Within r²SCAN, rhombohedral LiO8 (space group R-3m) is found to have a colour CIELAB (L*) of 30, a colour CIELAB (a*) of -3, a colour CIELAB (b*) of -17 and a colour CIELAB (C*) of 17.
Within r2SCAN+rVV10, triclinic C3H9IN6O (space group P-1) is found to have an electrons per atom (filled shells, C 2p) of 1.8, a band centre from the valence band top (filled shells, C 2p) of -6.93 eV, an electrons per atom (filled shells, H 1s) of 0.4, a band centre from the valence band top (filled shells, H 1s) of -7.84 eV, an electrons per atom (filled shells, O 2p) of 5.0 and a band centre from the valence band top (filled shells, O 2p) of -4.58 eV.
cubic CoCuPd6 (space group Fm-3m) was studied in r²SCAN, where its electrons per atom (filled shells, Co 3d) equals 7.6, its band centre from the Fermi level (filled shells, Co 3d) equals -2.67 eV, its electrons per atom (filled shells, Pd 4d) equals 9.3, its band centre from the Fermi level (filled shells, Pd 4d) equals -2.76 eV, its electrons per atom (filled shells, Cu 3d) equals 9.8 and its band centre from the Fermi level (filled shells, Cu 3d) equals -1.99 eV.
Cs2AmF8 (space group I4/mmm) was studied in r2SCAN shifted to the HSE06 gap, where its refractive index at 589 nm (across c) equals 1.70 and its refractive index at 589 nm (along c) equals 1.72.
Within r²SCAN, monoclinic B3MgPt6 (space group Cm) is found to have a mean Bader basin volume (Mg) of 5.6 Å³, a mean Bader basin volume (Pt) of 18.7 Å³ and a mean Bader basin volume (B) of 6.3 Å³.
rhombohedral Lu6O12U was studied in HSE06, where its theoretical least direct gap equals 3.66 eV, its theoretical band gap with spin-orbit coupling equals 3.48 eV and its theoretical least direct gap with spin-orbit coupling equals 3.52 eV.
Within r²SCAN, cubic F8PaTl3 (space group Pm-3m) is found to have an electron density of states mass of 5.6 m_e, an effective density of conduction states at 300 K of 3.3e+20 per cm³, a distance to the next conduction band of 0.00 eV, a hole mass of 3.2 m_e, a hole density of states mass of 7.0 m_e and an effective density of valence states at 300 K of 4.7e+20 per cm³.
Within r2SCAN+rVV10, triclinic C24H20CuN14O6 (space group P-1) is found to have a net moment of 0.02 μB/atom.
Within r²SCAN, monoclinic Ca2Ga3Ni2 (space group C2/m) is found to have an interband ε2 (0.5 eV) of 48, an interband ε2 (0.75 eV) of 46, an interband ε2 (1 eV) of 23, an interband ε2 (1.25 eV) of 19, an interband ε2 (1.5 eV) of 18 and an interband ε2 (2 eV) of 15.
Within r2SCAN+U, tetragonal MnO4Sn (space group I-4m2) is found to have a shear modulus of 60.9 GPa, a Young's modulus of 163 GPa, a Poisson ratio of 0.34, a density of 5.46 g/cm³, a hydrostatic bulk modulus of 170 GPa and a universal anisotropy index of 1.2.
Within r2SCAN+rVV10 shifted to the HSE06 gap, rhombohedral P2Se6Zr (space group R3) is found to have a refractive index at long wavelengths of 2.79, an electronic permittivity of 7.79, a refractive index at 589 nm of 3.25, a birefringence at long wavelengths of 0.323, a birefringence at 589 nm of 0.436 and an onset of direct absorption at 1 per μm of 2.32 eV.
Experimentally, Dy2O7Ti2 (Fd-3m) has a C11 of 346.7 GPa (single crystal, resonant ultrasound spectroscopy), a C12 of 122.1 GPa (single crystal, resonant ultrasound spectroscopy) and a C44 of 97.38 GPa (single crystal, resonant ultrasound spectroscopy). Within r²SCAN, pyrochlore Dy2O7Ti2 is found to have an elastic constant (C11) of 369 GPa, an elastic constant (C12) of 128 GPa and an elastic constant (C44) of 108 GPa.
monoclinic K3NaO7V2 (space group C2/m) was studied in r²SCAN, where its field gradient Vzz (Na) equals 2.19 ×10²¹ V/m², its field gradient's asymmetry (Na) equals 0.17, its quadrupole coupling size (Na) equals 5.51 MHz, its highest NQR line (Na) equals 2.77 MHz, its field gradient Vzz (V) equals 4.26 ×10²¹ V/m² and its field gradient's asymmetry (V) equals 0.31.
Within r²SCAN, tetragonal CuPd15Zn4 (space group P4/mmm) is found to have a nearest neighbours (Pd–Cu) of 2.71 Å, a nearest neighbours (Pd–Pd) of 2.71 Å and a nearest neighbours (Pd–Zn) of 2.73 Å.
tetragonal AlGePt6 (space group P4/mmm) was studied in r²SCAN, where its mean interband ε2 from 800 to 2500 nm equals 21.
Within r²SCAN, orthorhombic Ca2CuP (space group Amm2) is found to have a permittivity at 633 nm (ε1) of 4.8 and a permittivity at 633 nm (ε2) of 16.